Computed values

At the DFT (r2SCAN) level, AlGaV (I4/mmm) shows a colour CIELAB (L*) of 75, a colour CIELAB (a*) of 2, a colour CIELAB (b*) of -3 and a colour CIELAB (C*) of 4.
According to r2SCAN+rVV10, K3Pb2NpS6 (C2/m) has an electron effective mass of 12.00 electron masses.
According to r2SCAN+U, USrCsCl<sub>6</sub> (P-31c) has a formation energy of -2.45 eV per atom.
At the r2SCAN+U level, MgCoSi2O6 (C2/c) shows a nearest neighbours (Si–O) of 1.59 Å, a nearest neighbours (Mg–O) of 2.00 Å and a nearest neighbours (Co–O) of 2.07 Å.
According to r2SCAN+U, LuPu2O6 (Immm) has a volume of 12.5 Å³ per atom.
At the DFT (r2SCAN) level, NaSr<sub>3</sub>Be<sub>3</sub>B<sub>3</sub>O<sub>9</sub>F<sub>4</sub> (R3m) shows an electron density of states mass of 0.54 m_e, an effective density of conduction states at 300 K of 9.8e+18 per cm³, a distance to the next conduction band of 1.19 eV, a hole mass of 2.2 m_e, a hole density of states mass of 2.1 m_e and an effective density of valence states at 300 K of 7.6e+19 per cm³.
At the DFT (r2SCAN) level, EuRaSi<sub>4</sub>N<sub>7</sub> (P6<sub>3</sub>mc) shows a site moments (Eu) of 6.00 μB.
At the DFT (r2SCAN) level, Zn<sub>2</sub>Pt<sub>3</sub>Mo (P4/mmm) shows a resistivity times mean free path along worst axis of 10.9 ×10⁻¹⁶ Ω m².
According to r2SCAN shifted to the HSE06 gap, SnRhPtO<sub>6</sub> (P4<sub>2</sub>nm) has a refractive index at 589 nm (across c) of 2.04 and a refractive index at 589 nm (along c) of 1.34.
According to DFT (r2SCAN), Nb4Mn3Ru (Pmmm) has an interband ε2 (0.5 eV) of 38, an interband ε2 (0.75 eV) of 27, an interband ε2 (1 eV) of 26, an interband ε2 (1.25 eV) of 26, an interband ε2 (1.5 eV) of 32 and an interband ε2 (2 eV) of 45.
At the DFT (r2SCAN) level, GaIrNi<sub>2</sub> (P4/mmm) shows a wavelength (dip in reflectance) of 620 nm and a reflectance (dip in reflectance) of 55 %.
According to r2SCAN+rVV10, IrCdCl<sub>6</sub> (C2) has a resistivity times mean free path along worst axis of 89.3 ×10⁻¹⁶ Ω m² and a spin polarisation of current of -100 %.
According to DFT (r2SCAN), Y<sub>6</sub>Ge<sub>3</sub>SeS<sub>2</sub> (C2/m) has a plasma frequency of 2.15 eV, a rms Fermi velocity of 5.26 ×10⁵ m/s, a resistivity times mean free path of 59.2 ×10⁻¹⁶ Ω m², a lowest plasma frequency of 1.90 eV, a highest plasma frequency of 2.33 eV and a resistivity times mean free path along best axis of 50.8 ×10⁻¹⁶ Ω m².
According to DFT (r2SCAN), SnNi<sub>2</sub>Ca<sub>2</sub> (C2/c) has a nearest neighbours (Ni–Ni) of 2.42 Å, a nearest neighbours (Ni–Sn) of 2.61 Å and a nearest neighbours (Ca–Ni) of 2.99 Å.
According to DFT (r2SCAN), Zn<sub>2</sub>Pd<sub>2</sub>La (C2/m) has a permittivity at 633 nm (ε1) of -7.3 and a permittivity at 633 nm (ε2) of 13.
According to GW (G0W0@r2SCAN), MgGeO<sub>3</sub> ilmenite has a calculated band gap of 7.01 eV. When MgGeO3 (Pbca) is measured, the optical gap is 5.68 eV (polycrystal, 295 K, diffuse reflectance).